Computed values

| Compound | Symmetry | observed | Functional | Result |
|---|---|---|---|---|
| cubic Laves phase LaRh<sub>2</sub> | - | a = 7.646 Å (C15, X-ray diffraction) | HSEsol | lattice constant a 7.547 Å |
| MnPS3 | C2/m | a = 6.083, b = 10.534, c = 6.801 Å (powder XRD refinement, on the paper's own axes) | r²SCAN0 | lattice constant a 6.088 Å; length of lattice vector b 10.547 Å; lattice parameter c 7.065 Å; angle β between lattice vectors a and c 106.39 deg |
| cubic lanthanum sesquioxide | #206 | a = 11.286 Å (cubic, powder, 298 K, minority phase in V-Fe-Ti-Cr-La alloy, 2 at% La, XRD Rietveld refinement) | r2SCAN meta-GGA | lattice constant a 11.379 Å |
| monoclinic sodium aluminum hexafluoride | - | a = 5.392, b = 5.601, c = 7.756 Å (monoclinic alpha phase, powder, 5 K, P21/n setting, neutron diffraction, on the paper's own axes) | r²SCAN+rVV10 | lattice constant a 5.321 Å; length of lattice vector b 5.564 Å; lattice parameter c 9.294 Å; angle β between lattice vectors a and c 124.51 deg |
| orthorhombic iron disilicide | - | a = 9.877, b = 7.814, c = 7.83 Å (beta, orthorhombic, Cmce setting, powder XRD, on the paper's own axes) | revPBE+D3 | lattice constant a 9.680 Å; length of lattice vector b 7.662 Å; lattice parameter c 7.694 Å |
| NaIn(TeO<sub>3</sub>)<sub>2</sub> | #61 | a = 8.265, b = 13.568, c = 10.673 Å (298 K, diffraction, on the paper's own axes) | DFT (PBEsol) | lattice constant a 8.118 Å; length of lattice vector b 13.622 Å; lattice parameter c 10.739 Å |
| hexagonal yttrium monoaluminate | - | a = 3.678, c = 10.52 Å (hexagonal) | RPBE | lattice constant a 3.505 Å; lattice parameter c 11.548 Å |
| InAlP<sub>2</sub> (indium aluminum phosphide) | #122 | - | AM05 | lattice constant a 5.675 Å; lattice parameter c 11.317 Å |
| Ba<sub>2</sub>B<sub>6</sub>O<sub>9</sub>(OH)<sub>4</sub> | #4 | - | r²SCAN+D4 | lattice constant a 6.806 Å; length of lattice vector b 8.700 Å; lattice parameter c 8.432 Å; angle β between lattice vectors a and c 100.61 deg |
| perovskite terbium scandate | - | a = 5.729, b = 7.917, c = 5.465 Å (diffraction, on the paper's own axes) | SCAN | lattice constant a 5.701 Å; length of lattice vector b 7.905 Å; lattice parameter c 5.414 Å |
| Na<sub>3</sub>MoO<sub>4</sub>Cl | #129 | a = 7.494, c = 5.341 Å (296 K, diffraction) | SCAN | lattice constant a 7.404 Å; lattice parameter c 5.264 Å |
| K<sub>3</sub>Cu<sub>3</sub>Th<sub>2</sub>S<sub>7</sub> (potassium copper thorium sulfide) | #63 | - | rev-vdW-DF2 | lattice constant a 4.041 Å; length of lattice vector b 14.013 Å; lattice parameter c 24.588 Å |
| T′-neodymium copper oxide | #139 | a = 3.943, c = 12.155 Å (X-ray powder diffraction) | r²SCAN0 | lattice constant a 3.938 Å; lattice parameter c 12.184 Å |
| NdIr2 | Fd-3m | a = 7.605 Å (C15 Cu2Mg type) | PBE+D3 | lattice constant a 7.620 Å |
| zinc-blende aluminum monophosphide | - | a = 5.467 Å (300 K) | LAK | lattice constant a 5.499 Å |
| K<sub>2</sub>CuNbS<sub>4</sub> (potassium copper niobium sulfide) | #70 | a = 5.585, b = 13.132, c = 23.126 Å (diffraction, on the paper's own axes) | SCAN | lattice constant a 5.516 Å; length of lattice vector b 13.118 Å; lattice parameter c 23.123 Å |
| thiospinel CuRh<sub>2</sub>S<sub>4</sub> | - | a = 9.791 Å (diffraction) | rev-vdW-DF2 | lattice constant a 9.819 Å |
| BaIn<sub>2</sub>O<sub>4</sub> (barium indium oxide) | #14 | - | LAK | lattice constant a 10.530 Å; length of lattice vector b 5.905 Å; lattice parameter c 14.628 Å; angle β between lattice vectors a and c 110.00 deg |
| Rb3Sb2Br9 | P-3m1 | a = 7.939, c = 9.718 Å (diffraction) | RPBE | lattice constant a 8.347 Å; lattice parameter c 10.203 Å |
| cubic silicon diphosphate | #205 | a = 7.48 Å (K6_1 type) | RPBE | lattice constant a 7.795 Å |
| Li<sub>2</sub>Pt<sub>3</sub>B (lithium platinum boride) | #212 | a = 6.755 Å (filled β-Mn type) | rev-vdW-DF2 | lattice constant a 6.806 Å |
| O'3-NaNiO2 | C2/m | a = 5.321, b = 2.844, c = 5.582 Å (powder diffraction, on the paper's own axes) | r²SCANh | lattice constant a 5.318 Å; length of lattice vector b 2.807 Å; lattice parameter c 5.553 Å; angle β between lattice vectors a and c 110.87 deg |
| yellow indium monochloride | - | a = 12.373 Å (β (yellow, cubic)) | optB86b-vdW | lattice constant a 12.241 Å |
| ferroelectric tin hexathiohypodiphosphate | - | a = 6.523 Å (293 K, X-ray powder diffraction, on the paper's own axes) | DFT (PBEsol) | lattice constant a 6.497 Å; length of lattice vector b 7.445 Å; lattice parameter c 11.133 Å; angle β between lattice vectors a and c 124.45 deg |